DFT results

Compound & Symmetry & System & Method & Remark & Result & expt. \\
\hline
rhombohedral InAl₃O₆ (indium aluminum oxide) & R3 & Al-site Ga (site 2 of 3), 1 out of 12 & PBE0+D4 & - & calculated largest energy gap near the Fermi level 5.787 eV; calculated highest occupied to lowest unoccupied eigenvalue gap 5.787 eV & - \\
rhombohedral CdZn₄Se₅ (cadmium zinc selenide) & R3m & (112̄0) facet, 4.1 Å thick & PBE & - & ionization potential 5.8 eV & - \\
orthorhombic MgCuP (magnesium copper phosphide) & Pnma & (100) facet, 12.9 Å thick & PBE & doubtful: it includes the strain energy of another functional's geometry & surface energy 0.9 J m⁻² & - \\
Ge4H & - & sheet & PBE & - & calculated VBM–CBM gap 0.0 eV & - \\
tetragonal NaFeAs (sodium iron arsenide) & P4/nmm & (100) facet, 9.7 Å thick & PBEsol & doubtful & vacuum work function 3.4 eV & NaFeAs (P4/nmm): work function = 2.45 eV (on the (001) face, by laser photoemission, on a cleaved crystal) \\
cubic Fe₃Ge (iron germanide) & Pm3̄m & (111) facet, 4.2 Å thick & PBEsol & - & mean distance to the closest neighbouring atom 2.449 Å; separation of the film's two opposite outermost atomic planes 2.531 Å; shortest interatomic distance d_min 2.411 Å & - \\
LuNiBi & I-4m2 & Te substituting for Bi, under -1% of biaxial strain in the (001) plane, 1 in 8 & PBE & doubtful: it includes the strain energy of another functional's geometry & substitutional energy -0.3 eV & - \\
InGaNAs & R3m & (11-20) surface, 3.8 Å film & LDA & - & CBM depth below vacuum 3.8 eV & - \\
orthorhombic Ta₂NbCN₂ & Amm2 & (010) facet, 9.2 Å thick & PBE & - & mean distance to the closest neighbouring atom 2.058 Å; separation of the film's two opposite outermost atomic planes 8.286 Å; shortest interatomic distance d_min 1.979 Å & - \\
B20 NiSi & P2₁3 & (001) facet, 13.4 Å thick & r²SCAN+rVV10 & - & electronic DOS in a window of about ±0.2 eV centered on the Fermi energy 0.314 states/eV per atom & - \\
orthorhombic Sb₂Se₃ & Pnma & isolated sheet, layer count 1 & PBE+D3(BJ) & - & calculated VBM–CBM gap 0.8 eV & bulk Sb2Se3 (Pnma): band gap = 1.2 eV (300 K) \\
monoclinic IrPtSi₂ (iridium platinum silicide) & P2₁/m & - & PBEsol & - & V/N 14 Å³/atom & - \\
monoclinic In₂AlPAs₂ & Cm & - & PBE+D3(BJ) & - & calculated VBM–CBM gap 0.8 eV & - \\
tetragonal HfZrO₄ (hafnium zirconium oxide) & I4₁/a & neutral Zr antisite on the Hf site, supercell size: 24 atoms, reference: pure elements & r²SCAN+rVV10 & - & E_f 0.1 eV & - \\
TiGeO4 & Cmmm & (010) surface, 12.9 Å film & PBE & - & calculated VBM–CBM gap 1.3 eV & - \\
rhombohedral VNiF (vanadium nickel fluoride) & R3m & (112̄0) facet, 5.2 Å thick & LDA & doubtful: it includes the strain energy of another functional's geometry & surface energy 1.6 J m⁻² & - \\
monoclinic intermetallic Ni₂Cu₅ & C2/m & (100) facet, 11.9 Å thick & AM05 & - & calculated VBM–CBM gap 0.0 eV & - \\
monoclinic Si₆GeC₃Sn₂ & Cm & - & PET-OMat-S (machine-learned potential) & - & VRH shear modulus G 46.17 GPa; polycrystalline Young's modulus (Hill) 117.8 GPa; Γ-point frequency of the computational cell's topmost phonon branch 846.2 cm^-1; Poisson's ratio (Voigt–Reuss–Hill average) 0.276; v_L (polycrystal) 6.075 km s⁻¹; transverse sound velocity v_t of the polycrystalline aggregate 3.381 km s⁻¹ & - \\
WVS4 & - & sheet & PW91 & - & vacuum work function 5.9 eV & - \\
monoclinic Al₆As₂PSb₃ & Cm & (010) facet, 12.5 Å thick & PBE & - & calculated smallest direct gap 1.174 eV & - \\
rhombohedral Al₂PSb & R3m & (112̄0) facet, 10.3 Å thick & PBEsol & - & surface energy 0.6 J m⁻² & - \\
HfSTe & P-6m2 & Sb substituting for S, 1 in 8 & r²SCAN+rVV10 & - & electronic DOS in a window of about ±0.4 eV centered on the Fermi energy 0.333 states/eV per atom & - \\
Sb₂S₃ & - & isolated sheet & r2SCAN & - & calculated VBM–CBM gap 1.4 eV & - \\
Mg2GeSiN4 & Pc & - & HSEsol & - & calculated largest energy gap near the Fermi level 4.580 eV; calculated highest occupied to lowest unoccupied eigenvalue gap 4.580 eV & - \\
WC-type NbN & P6̄m2 & (112̄0) facet, 5.9 Å thick & PET-MAD-S 1.6 (machine-learned potential) & - & surface energy 3.2 J m⁻² & - \\
ScBiSb₂Se₂Te₄ & - & isolated sheet & r²SCAN+rVV10 & doubtful: it includes the strain energy of another functional's geometry & ΔE_mix vs. isostructural 2D BiSbSeTe₂ and 2D ScSbSeTe₂ 5.273 meV atom⁻¹ & - \\
rhombohedral Zn₂SSe & R3m & (112̄0) facet, 5.8 Å thick & PBE0@PBE & - & CBM depth below vacuum 3.1 eV & - \\
orthorhombic SnGeSi₂O₈ & Cmmm & neutral Si vacancy, 24-atom supercell & HSE06 & - & calculated largest energy gap near the Fermi level 2.274 eV; calculated highest occupied to lowest unoccupied eigenvalue gap 0.450 eV; total magnetization of the cell 4 μB; maximum spin magnetic moment on a single atom 0.682 μB & - \\
trigonal Pd₂HgTe₃ (palladium mercury telluride) & P3̄m1 & - & PW91 & - & enthalpy of formation -0.3 eV per atom & - \\
orthorhombic SiGe & Imm2 & - & PBE & doubtful: it includes the strain energy of another functional's geometry & enthalpy of formation 0.0 eV per atom & - \\
monoclinic Pt₂GeSi & P2₁/m & (010) facet, 7.3 Å thick & PBEsol & - & mean distance to the closest neighbouring atom 2.394 Å; separation of the film's two opposite outermost atomic planes 5.876 Å; shortest interatomic distance d_min 2.346 Å & - \\
orthorhombic ZnSiN2 & Pna21 & (100) surface, 7.9 Å film & r2SCAN & - & CBM depth below vacuum 3.2 eV & - \\